DFT results

- CdGa2N4Si in #121: HSE06 net magnetization 0.00 μB/atom
- LiBeF3 (lithium trifluoroberyllate) in #161: r²SCAN high-frequency relative permittivity 1.66
- KSbSnSr3 in #26: HSE06 computed bandgap 0.44 eV
- In2SiF6 in Fm-3m: G₀W₀@r2SCAN (with r2SCAN's spin-orbit coupling added) smallest direct bandgap in single-shot GW (G₀W₀) with spin–orbit effects 6.53 eV, computed energy difference between the lowest direct and fundamental quasiparticle gaps (G₀W₀ including spin–orbit coupling) 0.00 eV
- Ge11Si3 in #146: HSE06 computed smallest direct gap 1.61 eV
- Ge2Ir2Th in #129: anisotropic Eliashberg theory in r2SCAN anisotropic Migdal–Eliashberg critical temperature T_c calculated with r²SCAN 5.5 K
- H2O2 (dihydrogen dioxide) in #92: r2SCAN+D4 enthalpy of formation -0.54 eV/atom
- BaTeO3 in R3m: HSE06 computed smallest direct gap 2.85 eV; vs measured: BaTeO3 (P21/m): smallest direct gap 3.8 eV (powder, diffuse reflectance)
- C4HgN4S4Sr in #23, gap: HSE06, wavelength: 589, thickness: 500: an independent-particle absorption spectrum (r2SCAN, shifted to HSE06's gap) computed blueshift of the optical absorption onset from the electronic band gap 0.17 eV, variation of the optical absorption onset with polarisation 0.28 eV, abs. coeff. (589 nm) 0.00 per μm, maximum theoretical power conversion efficiency (PCE) of a solar absorber layer 500 nm thick 2.0 %, 589 nm refractive index 2.02, birefringence (λ = 589 nm) 0.600
- AgGeI3 in P6322: HSE06 computed bandgap 1.99 eV
- AgC2O6Rh in #148: HSE06 computed smallest direct gap 3.57 eV
- LaReSi in #129: GGA-PBEsol enthalpy of formation -0.42 eV/atom